Calculations on MnFeP2 (Cm) with DFT-PBEsol yield a net magnetic moment μ of 0.12 μ_B/atom. With optB88-vdW, we obtain for tetragonal O₆RuSr₂Zr (I4/m) a net magnetic moment μ of 0.20 μ_B/atom. Experiment gives F3NiTl (6H, P63/mmc) a saturation moment per atom of 0.084 μB (77 K). With RPBE, we obtain for cubic perovskite F₃NiTl a net magnetic moment μ of 0.00 μ_B/atom. Calculations on monoclinic GdPdSi₃ (P2/m) with PBE+U yield a net magnetic moment μ of 0.00 μ_B/atom. Calculations on CaV4O8 (R-3m) with vdW-DF yield a net magnetic moment μ of 0.43 μ_B/atom. With DFT-PBEsol, we obtain for monoclinic Co₂FePd (C2/m) a net magnetic moment μ of 1.64 μ_B/atom. With DFT-PBE, we obtain for V2WMoTe8 (P3m1) (-0.5% biaxial strain in the (0001) plane) a net magnetic moment μ of 0.15 μ_B/atom. With PBE+U, we obtain for tetragonal Co₃Ga₁₆Gd₄ (P4/mmm) a net magnetic moment μ of 0.00 μ_B/atom. Measurements on FeNi (alloy, Fm-3m) find a saturation moment per atom of 1.64 μB (magnetic induction). With DFT (LDA), we obtain for cubic FeNi (Pm3̄m) a net magnetic moment μ of 1.66 μ_B/atom. With r2SCAN+rVV10, we obtain for Pb2CuTeO6 (I4/m) (+2% biaxial strain in the (001) plane, other dimensions held) a net magnetic moment μ of 0.10 μ_B/atom. Calculations on orthorhombic CCoTa (Pmma) with DFT-PBE yield a net magnetic moment μ of 0.11 μ_B/atom. Calculations on orthorhombic Fe₂MnNi₆Pd₃ (Pmm2) with vdW-DF-C09 yield a net magnetic moment μ of 1.18 μ_B/atom. Measurements on Fe (phase not stated) find a saturation moment per atom of 2.2 μB (300 K, bulk value). With DFT-PBEsol, we obtain for cubic Fe (Fm3̄m) (remark: doubtful) a net magnetic moment μ of 0.39 μ_B/atom. With vdW-DF-cx, we obtain for trigonal AuCrTe₂ (P3̄m1) a net magnetic moment μ of 0.79 μ_B/atom. Calculations on tetragonal CaHfIrO₆Sr (I4̄) with DFT-PBE yield a net magnetic moment μ of 0.09 μ_B/atom. With DFT-r2SCAN, we obtain for CrBiMoSb3 (Pm) (+2.4% uniaxial strain along [100]) a net magnetic moment μ of 0.80 μ_B/atom. As measured, NdSb (Fm-3m) has a saturation moment per atom of 1.405 μB (single crystal, in a saturating field, 1.8 K, high-field magnetization). With DFT-r2SCAN, we obtain for tetragonal NdSb (I4/mmm) a net magnetic moment μ of 0.00 μ_B/atom. With rSCAN, we obtain for 2H-BaMnO₃ (P6₃/mmc) (remark: not the ground state) a net magnetic moment μ of 0.60 μ_B/atom. Calculations on tetragonal CrF₆HgNa (P4₂nm) with PBE+U yield a net magnetic moment μ of 0.33 μ_B/atom. Calculations on CoCu (P3m1) (-0.75% biaxial strain in the (0001) plane) with WC yield a net magnetic moment μ of 0.78 μ_B/atom. Calculations on FeCoPt (C2/m) (+3% biaxial strain in the (100) plane) with DFT-PBEsol yield a net magnetic moment μ of 1.61 μ_B/atom. Calculations on hexagonal FeGeNi with PW91 (remark: not the ground state) yield a net magnetic moment μ of 0.70 μ_B/atom. Calculations on Mn3Ni3AsP2 (P-6) (+1.2% biaxial strain in the (0001) plane) with rev-vdW-DF2 yield a net magnetic moment μ of 0.75 μ_B/atom. With DFT-PBEsol, we obtain for orthorhombic CdFeO₄ (Imma) (at 9 GPa) a net magnetic moment μ of 0.33 μ_B/atom.